Formula & Space group & System & observed & Functional & Cell volume per atom [A^3/atom] \\
\hline
SnZrSSe₃ & No. 8 & -0.8% (100) biaxial strain & - & rVV10 & 25.9 \\
ZnHg3Se2Te2 & Cmm2 & - & - & BEEF-vdW & 32.9 \\
Ta6V2Pd & Immm & - & - & PET-OMAD-S (machine-learned potential) & 16.3 \\
ordered InTe₀.₅Se₀.₅ & No. 69 & -2.25% (010) biaxial strain & - & MACE-MPA-0 (machine-learned potential) & 31.2 \\
In₆As₅Sb & No. 156 & - & - & MACE-MPA-0+D3(BJ) (machine-learned potential) & 29.7 \\
NaNbO₃ (sodium niobium oxide) & No. 99 & - & NaNbO3 (Pbcm): volume 11.88 Å³/atom (diffraction) & DFT-LDA & 12.1 \\
Mg₄La₃Sr & No. 123 & - & - & r²SCAN & 32.8 \\
HgNa & No. 51 & at 4 GPa, starting from the Cmcm structure & HgNa (Cmcm) at ambient pressure: volume 25.26 Å³/atom (diffraction) & DFT-LDA & 20.0 \\